Computed values

| Formula | Space group | Case | Method | Remark | Result | expt. |
|---|---|---|---|---|---|---|
| N12Na2Zn | I-42m, no. 121 | - | r²SCAN | - | ρ_calc 2.17 g/cc; decomposition energy ΔE_d (compound minus competing phases) 218 meV per atom; atomisation energy per atom 3.93 eV atom⁻¹ | - |
| BaGeLi2 | Pmmn, no. 59 | - | HSE06 | - | calculated VBM–CBM gap 0.00 eV | - |
| Cl4Zr | Imma, no. 74 | - | r2SCAN+D4 | - | total magnetic moment per atom 0.00 μB per atom | - |
| InGa3Se6 | P1 | - | GW (G0W0@r2SCAN) | - | calculated VBM–CBM gap 2.24 eV | - |
| MoO3-II | P21/m | - | HSE06 | - | calculated minimum direct band gap 4.26 eV | MoO3 (orthorhombic alpha-MoO3, Pnma): smallest direct gap = 3.2 eV (nanostructure, diffuse reflectance spectroscopy) |
| SeTh | P6_3/mmc, no. 194 | - | r²SCAN | - | formation energy from the elements -1.66 eV atom⁻¹ | - |
| HfTe | P4/nmm, no. 129 | - | r2SCAN+rVV10 | - | cell volume per atom 24.7 A^3/atom | - |
| CsSnBr3 | P4/mbm | - | HSE06 | - | calculated VBM–CBM gap 0.92 eV | - |
| CuRb2Sb | Cmcm, no. 63 | element: Cu | PBEsol, harmonic | - | lowest zone-centre optic phonon frequency in PBEsol (negative values denote imaginary modes) 18 cm⁻¹; PBEsol wavenumber of the highest mode at q = 0 with no LO-TO correction 246 cm⁻¹; lowest phonon frequency at cell-doubling q-points (PBEsol, negative if imaginary) 9 cm⁻¹; maximum phonon frequency (PBEsol) 249 cm⁻¹ | - |
| BaPb2S3 | Imm2, no. 44 | - | r2SCAN+rVV10 | - | calculated VBM–CBM gap 1.52 eV | - |
| Cd4Hf3Sc | I4/mmm, no. 139 | - | r²SCAN | the magnetic order is undecided | site magnetic moment (max.) 0.25 μ_B; net magnetization 0.06 T; absolute DOS spin polarization at E_F 33 %; min(E_non-FM) − E_FM 1 meV per magnetic atom | - |
| Cs2I4KRb | R-3m, no. 166 | - | r2SCAN+rVV10 | - | orientation-averaged dn/dp 40.08 10⁻³ per GPa; maximum stress-optic coefficient 30.2 per TPa; maximum acousto-optic figure of merit M_2 for longitudinal waves 38.06 10⁻¹⁵ s³/kg; max. Brillouin FOM (n⁷p²/ρv) 277.5 10⁻⁹ m² s/kg | - |
| AuCsZn2 | R-3m, no. 166 | - | phonons alone in PBEsol, at 300 K | - | electron λ_mfp(300 K) 8.0 nm | - |
| I2La2Pt | P-3m1, no. 164 | - | r2SCAN+rVV10 | - | total magnetic moment per atom 0.00 μB per atom | - |
| RbYO2 | R-3m | - | HSE06 | - | cell volume per atom 17.1 A^3/atom | - |
| Ca4N2S | Fd-3m, no. 227 | gap: own, wavelength: 589, thickness: 500 | r2SCAN with independent particles and r2SCAN's gap, where absorption reaches 1 per μm | 0.94 eV above the gap | photon energy at α = 1 × 10⁴ cm⁻¹ 2.87 eV | - |